Calculated properties

trigonal Ti2ZrSe2Te4 (#156), -1.6% isotropic strain within the (0001) plane | rVV10 | V/N: 27.6 Å³ per atom
rhombohedral Ir4As4Te3Se (#146) | DFT (r2SCAN) | V/N: 19.4 Å³ per atom
cubic ZrPd7 (#225), P = 3 GPa | DFT-PBEsol | incompressibility: 214 GPa
orthorhombic Li3NbS2Se2 (#35), +0.8% isotropic strain within the (100) plane | hybrid DFT (HSE06) (remark: doubtful) | directional harmonic mean hole mass ⟨1/mh*⟩⁻¹: 1.780 m0
triclinic C8H6I4 (#2), P = 6 GPa | HSE06+D3(BJ) | calculated energy band gap: 2.64 eV
tetragonal lanthanum orthotantalate (#141) | DD-r²SCANH | calculated energy band gap: 7.21 eV
tetragonal MnNi4 (#87) | DFT-PBEsol | a-axis lattice constant: 5.534 Å | length of lattice vector c: 3.520 Å | mass per unit volume: 8.925 g/cm3 | average nearest-neighbor distance: 2.444 Å
rhombohedral TaNb2W4Ti (#166) | BLYP (remark: doubtful: it includes the strain energy of another functional's geometry) | formation energy: -0.03 eV atom⁻¹
tetragonal AgCu2PSe4 (#121) | PET-MAD-S 1.6+D3(BJ) (machine-learned potential) | lowest Γ-point phonon frequency excluding acoustic modes (imaginary reported as negative): 22.99 cm⁻¹
wurtzite cadmium monoxide, -1% strain applied along the [11-20] axis | DFT-PBEsol | strain-induced change in total energy: 0.232 meV atom⁻¹ | axial stress under uniaxial loading (tensile positive): -0.463 GPa
LaY2RhPd2In3 (Amm2) | WC | N(E) within ~0.2 eV of EF: 0.732 states/eV per atom
tetragonal RbAgC2 (#131) | r²SCAN+rVV10 (remark: doubtful: it relaxed to a cell whose proportions differ from the given one's by over 8%) | directional harmonic mean hole mass ⟨1/mh*⟩⁻¹: 2.125 m0
Al2O3 (P63/mmc) | LDA+U | V/N: 8.9 Å³ per atom [experiment: Al2O3 (R-3c): volume = 8.50 Å³/atom (diffraction)]
orthorhombic SnGe3STeSe2 (#38) | DFT-PBEsol | mass per unit volume: 5.803 g/cm3 | average nearest-neighbor distance: 2.660 Å | a-axis lattice constant: 7.995 Å | unit-cell edge length b: 11.45 Å | length of lattice vector c: 8.181 Å
trigonal HfPtS3Te (#156), +4.5% strain applied along the [0001] axis | r²SCAN+rVV10 | CBM effective mass: 0.65 m0
Na2La2SbCl5 (I4/mmm) | evGW@r²SCAN | calculated minimum direct band gap: 0.613 eV
rhombohedral carbonyl sulphide (#160) | GW (G0W0@r²SCAN) | calculated minimum direct band gap: 9.111 eV
tetragonal TaSiP (#129) | hybrid DFT (HSE06) | N(E) within ~0.2 eV of EF: 0.157 states/eV per atom
orthorhombic CsYHgSe3 (#63), +1.5% strain applied along the [010] axis | hybrid DFT (HSE06) | V/N: 32.5 Å³ per atom [experiment: unstrained CsYHgSe3 (Cmcm): volume = 30.65 Å³/atom (153 K, diffraction)]
trigonal NaCaSbCl6 (#149) | hybrid DFT (HSE06) | calculated energy band gap: 4.24 eV
orthorhombic Y2Cu2Al (#65) | SevenNet-0 (machine-learned potential) | GH: 21.48 GPa | VRH Young's modulus: 58.57 GPa | Hill-averaged Poisson ratio: 0.363 | longitudinal wave velocity of the polycrystalline aggregate: 4.295 km s⁻¹ | S-wave velocity of the polycrystalline material: 1.991 km s⁻¹ | Debye temperature ΘD from the average sound velocity: 244.6 K
tetragonal digallium trisulfide (#109), -2% strain applied along the [001] axis | DFT (r2SCAN) | directional harmonic mean hole mass ⟨1/mh*⟩⁻¹: 0.680 m0 | strain-induced change in total energy: 1.925 meV atom⁻¹ | axial stress under uniaxial loading (tensile positive): -1.110 GPa
monoclinic C6H4BrNO (#4), P = 3 GPa | optPBE-vdW | calculated minimum direct band gap: 0.761 eV
monoclinic In3GaPAs3 (#8), +1% isotropic strain within the (001) plane | DFT-PBEsol | strain-induced change in total energy: 1.393 meV atom⁻¹ | average in-plane stress (σxx + σyy)/2 (tensile > 0): 0.970 GPa